DFT results

Within HISS, γ′-trinickel aluminide (biaxially strained by +3.6% in the (110) plane) is found to have a net magnetic moment μ of 0.32 μ_B/atom. As measured, unstrained Ni3Al (Pm-3m) has a saturation moment per atom of 0.0563 μB (magnetization measurement).

Within PBEsol+SOC, Ba2CrTeO6 (space group Fm-3m) is found to have a net magnetic moment μ of 0.36 μ_B/atom.

Within HSE06, MnZn₄ (space group Im3̄m) (remark: not the ground state) is found to have a net magnetic moment μ of 0.00 μ_B/atom.

Within HISS, copper(II) orthovanadate (space group P1̄) is found to have a net magnetic moment μ of 0.23 μ_B/atom.

Pb2MnTeO6 (space group Fm-3m) was studied in HSE06 (remark: not the ground state), where its net magnetic moment μ equals 0.50 μ_B/atom.

Within LDA, SrNiMnZn (space group R3m) is found to have a net magnetic moment μ of 0.74 μ_B/atom.

Within rev-vdW-DF2, TiFe₂Co₂Au (space group Imm2) (biaxially strained by +2% in the (001) plane) (remark: doubtful) is found to have a net magnetic moment μ of 1.08 μ_B/atom.

CrHfAs2 (space group P-3m1) (+1% biaxial strain in the (0001) plane) was studied in LDA, where its net magnetic moment μ equals 0.00 μ_B/atom.

Within HSE12s, GdRbO₂ (space group R3̄m) is found to have a net magnetic moment μ of 1.75 μ_B/atom.

Within HSE06, CoNiAgCu (space group Pmm2) is found to have a net magnetic moment μ of 0.76 μ_B/atom.

Within r2SCAN+rVV10, Ca₂FeO₂F₂ (space group I4/mmm) is found to have a net magnetic moment μ of 0.52 μ_B/atom.

Within HSE06, Heusler Co2MnGa (space group Fm-3m) (-1% biaxial strain in the (111) plane) is found to have a net magnetic moment μ of 1.85 μ_B/atom. In the lab, unstrained Co2MnGa (L21 full Heusler (Cu2MnAl type), Fm-3m) shows a saturation moment per atom of 1.012 μB (magnetometry).